DFT results

We ran PET-MAD-S 1.6 (machine-learned potential) on HfTaN2 [P-3m1, trigonal] and found that its volume is 11.3 Å³ per atom.
When Mg2Cd2Te3S [Cm] is calculated with r2SCAN meta-GGA, the bulk modulus is 43 GPa.
We ran HISS on ReCr2O6 [P42/mnm, tetragonal] and found that its calculated band gap is 2.19 eV.
When a (100) thin film of MgZrSb (with a thickness of about 11 Å, orientation given in the ordered crystal's own axes) is calculated with r2SCAN meta-GGA, the work function is 3.96 eV.
When orthorhombic beryllium silicon nitride is calculated with mTASK, the calculated widest gap near the Fermi level is 6.875 eV and the calculated gap between filled and empty levels is 6.875 eV.
When the (100) surface of Sc2S2Se [Immm] (7.4 Å film) is calculated with GAM (remark: doubtful: it includes the strain energy of another functional's geometry), the surface energy is 0.71 J/m².
We ran HSE06 hybrid DFT on the (11-20) surface of PtSbSe [P3m1] (7.8 Å film) and found that its density of states within about 0.2 eV of the Fermi level is 0.187 states/eV per atom.
When Hg2PoTe [P4/mmm, tetragonal] is calculated with optB88-vdW, the density of states within about 0.4 eV of the Fermi level is 0.578 states/eV per atom.
We ran HSE06 hybrid DFT on a 2D form of vanadium(III) oxychloride (VOCl) [Pmmn, orthorhombic] (2 monolayers) and found that its largest spin moment on one atom is 1.879 μB.
We ran r2SCAN+SOC on the (110) surface of TiRh5Ga4 [P4/mmm] (8.3 Å film) and found that its density of states within about 0.2 eV of the Fermi level is 0.453 states/eV per atom.
We ran HSE12 on Ta3Nb8 (001) [C2/m, monoclinic] (18.6 Å thick film) (remark: doubtful: it includes the strain energy of another functional's geometry) and found that its surface energy is 2.74 J/m².
When Fe2Pt3 (010) [Fdd2, orthorhombic] (12.9 Å thick film) is calculated with MS-PBEl (remark: doubtful: it includes the strain energy of another functional's geometry), the surface energy is 1.89 J/m².
When neutral antisite Mg on the La sublattice (13-fold site) in SrMg4La5 [P4/mmm, tetragonal] (supercell of 40 atoms) is calculated with DFT (PBEsol), the density of states within about 0.4 eV of the Fermi level is 1.146 states/eV per atom.
We ran HSE06 hybrid DFT on the (001) surface of MoGaO3 [C2/c] (7.8 Å film) (remark: not the ground state; doubtful) and found that its electron affinity is 3.18 eV.
We ran HSE06 hybrid DFT on CaIrB (100) [C2/m, monoclinic] (10.5 Å thick film) and found that its work function is 4.05 eV.
When NiPd2Fe [P4/mmm, tetragonal] is calculated with DFT (PBEsol) (remark: doubtful: the cell and its end members may not have kept one structure), the energy of mixing from Ni3Fe and Pd3Fe in the Pm-3m structure is 28.62 meV/atom.
We ran DFT (PBEsol) on an Y-for-Sc substitution (next to 4 Ga, 3 Pd and 1 Rh) in Sc4RhPdGa2 [R-3m, rhombohedral] (1 of 16 replaced) and found that its density of states within about 0.4 eV of the Fermi level is 0.648 states/eV per atom.
When CaMgCu2P2 (11-20) [P-3m1, trigonal] (3.9 Å thick film) is calculated with DFT (PBEsol), the electron affinity is 3.72 eV.
When a neutral vacancy on the Cs sublattice in CsBe2I5 [C2, monoclinic] (supercell of 32 atoms) is calculated with DD-r2SCANH (remark: doubtful: the k-mesh, or the interpolation on it, may be too coarse), the calculated widest gap near the Fermi level is 5.106 eV.
When CaCuAl (100) [Pnma, orthorhombic] (7.0 Å thick film) is calculated with r2SCAN+D3(BJ)-ATM (remark: doubtful), the density of states within about 0.2 eV of the Fermi level is 0.415 states/eV per atom.
We ran DFT (PBEsol) on a neutral vacancy on the In sublattice (next to 4 P) in ordered InP0.75As0.25 [P-4m2, tetragonal] (supercell of 32 atoms) (remark: doubtful) and found that its net spin moment of the cell is 0.153 μB and its largest spin moment on one atom is 0.011 μB.
When a neutral Ga vacancy (site 3 of 5) in Ga7AlSb8 [Pmm2] (32-atom cell, from the pure elements) is calculated with SevenNet-l3i5 (machine-learned potential), the defect formation energy is 1.11 eV.
We ran PBEsol+D3 on Ga5AlN6 [C222, orthorhombic] and found that its calculated widest gap near the Fermi level is 2.193 eV and its calculated gap between filled and empty levels is 2.193 eV.
When zinc-blende beryllium oxide (110) (8.1 Å thick film) is calculated with HISS, the calculated smallest direct gap is 8.214 eV. Experimentally, bulk BeO (wurtzite, P63mc) has a band gap of 10.6 eV.
When CsAuCdTe2 [C2/m, monoclinic] is calculated with HSE06 hybrid DFT, the calculated widest gap near the Fermi level is 2.557 eV and the calculated gap between filled and empty levels is 2.557 eV.
When Ti2NAs (11-20) [R3m, rhombohedral] (6.3 Å thick film) is calculated with DFT (PBEsol), the surface energy is 2.09 J/m².
When a neutral vacancy on the Ti sublattice in TiCu2Sb [P4/mmm, tetragonal] (supercell of 32 atoms) is calculated with r2SCAN meta-GGA, the density of states within about 0.4 eV of the Fermi level is 0.500 states/eV per atom.
We ran r2SCAN-L on Y5Si3 [P63/mcm] and found that its density of states within about 0.4 eV of the Fermi level is 0.600 states/eV per atom.
We ran r2SCAN meta-GGA on Sc3Co2Si4 (010) [C2/m, monoclinic] (5.8 Å thick film) and found that its surface energy is 1.99 J/m².
When a Sn-for-Ga substitution in SrAg3Ga2 [P6/mmm, hexagonal] (1 of 12 replaced) is calculated with HSE06 hybrid DFT, the density of states within about 0.4 eV of the Fermi level is 0.390 states/eV per atom.
When Cd2P3I [C2/c] is calculated with HSEsol, the calculated band gap is 1.73 eV. Experiment gives Cd2P3I (C2/c) a band gap of 1.74 eV (powder).
We ran HSE06+D3 on a sheet of C3NH5Br [P-1] (2 layers) (remark: doubtful) and found that its hole mass (harmonic mean over directions) is 6.077 m_e.